| Crystal | Space group | Case | Functional | Remark | Result | measured |
|---|---|---|---|---|---|---|
| CsIO3 | R3m | - | r2SCAN | - | mean atomic volume 20.6 Å³ per atom | volume 20.37 Å³/atom (296 K, diffraction) |
| AuBiCsK | Ama2 | - | PBEsol | - | transverse sound velocity vt of the polycrystalline aggregate 0.913 km/s; Debye temperature from elastic constants 90.19 K | - |
| stannite-type Cu2HgSe4Sn | - | [001]–[110] shear strain: +4.5% | PBEsol | without LO-TO splitting | maximum zone-center phonon frequency (no LO-TO splitting) 224 1/cm | - |
| AsHf4N2S | P-6m2 | using the Hf4AuN2S cell parameters | r2SCAN | - | calculated energy band gap 0.00 eV | - |
| half-Heusler IrNbSn | - | +1.6% (001) biaxial strain | r2SCAN | - | mean atomic volume 20.2 Å³ per atom | - |
| B2Bi7Ga2In3 | R3m | - | r2SCAN+SOC | - | mean atomic volume 31.9 Å³ per atom | - |
| Al2O4Zn spinel | - | -0.75% [110] uniaxial strain | PET-OMAD-S (machine-learned potential) | - | mean atomic volume 9.4 Å³ per atom | unstrained Al2O4Zn (Fd-3m): volume 9.46 Å³/atom (diffraction) |
| FeLiSSe | I212121 | - | r2SCAN | not the ground state; doubtful | minimum optical phonon frequency ω_min at the Γ point (imaginary modes negative) 74.85 1/cm | - |
| BaSr2In | I4/mmm | - | PET-OMat-S (machine-learned potential) | - | minimum optical phonon frequency ω_min at the Γ point (imaginary modes negative) 33.22 1/cm | - |
| SrAu2Sn2 | I4/mmm | - | HSE06 | - | electronic DOS in a window of about ±0.2 eV centered on the Fermi energy 0.353 states/eV per atom | - |
| GeO | Fm-3m | - | r2SCAN | - | mean atomic volume 13.2 Å³ per atom | - |
| AlCuNi2 | P4/mmm | - | r2SCAN | - | a-axis lattice constant 3.665 Å; cell parameter along the c axis 3.335 Å; density 7.705 g/cm3; mean nearest-neighbour distance 2.478 Å | - |
| As4IrNiRu2Sr2 | C222 | -2.4% (010) biaxial strain | HISS | - | electronic DOS in a window of about ±0.2 eV centered on the Fermi energy 0.271 states/eV per atom; total energy per atom referenced to zero strain 15.56 meV/atom; average of the two in-plane principal stresses (tension taken as positive) -5.541 GPa | - |
| Rh3Ru | I4/mmm | - | r2SCAN | - | ρλ figure of merit for basal-plane transport 3.769 10⁻¹⁶ Ω m²; product of resistivity and electron mean free path along the c direction 4.302 10⁻¹⁶ Ω m² | - |
| HfO4Pt | I41md | - | r2SCAN | - | minimum optical phonon frequency ω_min at the Γ point (imaginary modes negative) 87.24 1/cm | - |
| BaPdP | P-6m2 | - | r2SCAN-L | - | mean atomic volume 24.5 Å³ per atom | - |
| chalcopyrite CuInS2 | - | +3% (001) biaxial strain | PBEsol | - | minimum optical phonon frequency ω_min at the Γ point (imaginary modes negative) 72.13 1/cm | - |
| NbSe8Ta3 | R3m | - | HSE06+D3(BJ) | - | electronic DOS in a window of about ±0.4 eV centered on the Fermi energy 0.435 states/eV per atom; highest phonon frequency at q = 0 for the cell used in the calculation 286.8 1/cm | - |
| MgGa2SnN4 | I-42m | - | DD-r2SCANH+SOC | - | calculated energy band gap 2.82 eV | - |
| NbPt2Se4Te2 | C2/m | - | rVV10 | - | calculated energy band gap 0.00 eV | - |
| AsNa2PRb4 | P-6m2 | using the K4Na2PAs cell parameters | PBEsol | - | minimum optical phonon frequency ω_min at the Γ point (imaginary modes negative) 52.77 1/cm | - |
| 3R-NbSe2 | - | +1% (0001) biaxial strain | r2SCAN+D3(BJ) | - | calculated energy band gap 0.00 eV | unstrained NbSe2 (2H, P63/mmc): band gap 0 eV (a metal, no gap) |
| Cd4MgSe2Te3 | R3m | - | PET-MAD-S 1.6+D3(BJ) (machine-learned potential) | - | formation energy per atom -0.72 eV/atom | - |
| GePb4Sn3 | Amm2 | -0.8% (010) biaxial strain | PET-MAD-S 1.6 (machine-learned potential) | - | mean atomic volume 36.4 Å³ per atom | - |